trigonal Hf6Al2O in P-3m1 by DFT-LDA → mean density of states in a window of roughly ±0.2 eV centred on EF 0.959 states/eV per atom
monoclinic Ti2CdI4 in C2/m by PET-OMat-S (machine-learned potential) (remark: doubtful: it relaxed to a cell whose proportions differ from the given one's by over 8%) → cell volume per atom 37.6 Å^3/atom
tetragonal copper aluminum selenide (CuAlSe2) in P42/m by GGA-PBEsol → cell volume per atom 24.8 Å^3/atom [lab value: CuAlSe2 (I-42d): volume = 21.54 Å³/atom (diffraction)]
cubic SrCrF6 in Fm-3m by GGA-PBEsol → mean density of states in a window of roughly ±0.2 eV centred on EF 0.971 states/eV per atom, electron spin polarization in an energy window around EF 100 %, largest local spin magnetic moment μ_spin 1.684 Bohr magnetons
tetragonal lead ferrotantalate (Pb2FeTaO6) in P4/mmm by DFT-LDA (remark: not the ground state) → mean density of states in a window of roughly ±0.2 eV centred on EF 0.322 states/eV per atom, electron spin polarization in an energy window around EF -55.79 %, largest local spin magnetic moment μ_spin 2.461 Bohr magnetons [lab value: Pb2FeTaO6 (alloy, R3m): ordered moment = 3.08 μB (for Fe, 10 K, neutron powder diffraction)]
rhombohedral AgNi2IO6 in R3, biaxially strained by +1% in the (0001) plane by PBEsol+DMFT (remark: not the ground state) → largest long-lived d-shell local moment in the paramagnetic state 1.908 Bohr magnetons, largest instantaneous d-electron local moment 1.936 Bohr magnetons
tetragonal NaLaRu2O6 in P4/mmm by GGA-PBEsol → net magnetic moment μ 0.06 μ_B/atom
cubic perovskite strontium ferrate(IV) in Pm-3m by r2SCAN+rVV10 → net magnetic moment μ 0.79 μ_B/atom [lab value: saturation moment per atom = 0.7 μB (in a saturating field, 4 K, pulsed-field magnetization along [111])]
Ag3InSnBi in R3 by PET-OMAD-S (machine-learned potential) → E_form 0.03 eV/atom
orthorhombic Ta2NbW5 in Fmmm by HSE → computed energy gap 0.00 eV
hexagonal ZrRuSi in P-62m by r²SCAN → E_form -1.00 eV/atom
chalcopyrite magnesium germanium diarsenide by GGA-PBEsol → length of lattice vector a 5.974 Å, unit-cell edge length c 11.06 Å, calculated density 4.151 g/cm3, average distance from each atom to its closest neighbor 2.484 Å
tetragonal Ba2ZrTiO6 in P4/mmm by MACE-MPA-0+D3(BJ) (machine-learned potential) → E_form -3.37 eV/atom
HfZrPtS6 in P3m1 by rev-vdW-DF2 → direction-averaged hole mass mh (harmonic mean) 1.019 m₀
tetragonal BaZn3Si in P4/nmm by r2SCAN+rVV10 → cell volume per atom 20.9 Å^3/atom
orthorhombic Zn4SSe3 in Pmc21 by PET-MAD-S 1.6 (machine-learned potential) → cell volume per atom 21.9 Å^3/atom
trigonal Ir7RhNi2 in P3m1, uniaxial strain ∥ [0001]: +3% by HSE → E(ε) − E(0) 14.75 meV per atom, stress along the uniaxial loading direction (positive for tension) 11.95 GPa
orthorhombic CoCuAl in Imma by EAM (force field) → lowest optical phonon frequency at Γ (imaginary shown as negative) 11.22 1/cm
rhombohedral In4Al3As4P3 in R3m, under 3 GPa pressure by HSE → computed minimum direct energy gap 1.459 eV
triclinic C8H9NSe in P-1 by HSE06+D3(BJ) → computed energy gap 2.91 eV
TiRu4In in F-43m by HSE → computed energy gap 0.00 eV
BaCaAg2As2 in P-3m1 by PET-OMat-S (machine-learned potential) → lowest optical phonon frequency at Γ (imaginary shown as negative) 35.22 1/cm
rhombohedral KRuO3 in R-3, biaxially strained by +1.5% in the (0001) plane by GGA-PBEsol → E(ε) − E(0) 5.150 meV per atom, average in-plane stress (σxx + σyy)/2 (tensile > 0) 4.290 GPa
monoclinic AuSb3O6 in P2/m by r²SCAN (remark: without LO-TO splitting) → maximum zone-center phonon frequency (no LO-TO splitting) 614 1/cm
tetragonal MgSc2Fe in P4/mmm, biaxially strained by +1% in the (001) plane by GGA-PBEsol (remark: without LO-TO splitting) → maximum zone-center phonon frequency (no LO-TO splitting) 286 1/cm
orthorhombic W3BC3 in Imm2 by optB88-vdW → computed energy gap 0.00 eV
monoclinic C26H10F4S4 in P21/c, under 1.5 GPa pressure by r2SCAN+D3(BJ) → cell volume per atom 10.3 Å^3/atom [lab value: C26H10F4S4 (P21/c) at ambient pressure: volume = 11.46 Å³/atom (113 K, diffraction)]
monoclinic Co6SiGe3 in Cm, uniaxial strain ∥ [001]: -2.4% by r²SCAN → maximum first-shell bond length around silicon 2.475 Å, mean lateral strain ε_lat 0.755 %
tetragonal Rb2O8IBr in I-4m2, under 10 GPa pressure by r²SCAN → computed energy gap 3.22 eV
rhombohedral Ga4Al3As7 in R3, under 2 GPa pressure by GGA-PBEsol → computed minimum direct energy gap 1.258 eV
α′-CoFe, biaxially strained by +1.5% in the (110) plane by DFT-LDA → orbital moment of the most magnetic element 0.053 Bohr magnetons, E(ε) − E(0) 6.362 meV per atom, average in-plane stress (σxx + σyy)/2 (tensile > 0) 6.146 GPa
GePb4C4Sn in I-4 by PET-OMat-S (machine-learned potential) (remark: without LO-TO splitting) → maximum zone-center phonon frequency (no LO-TO splitting) 519 1/cm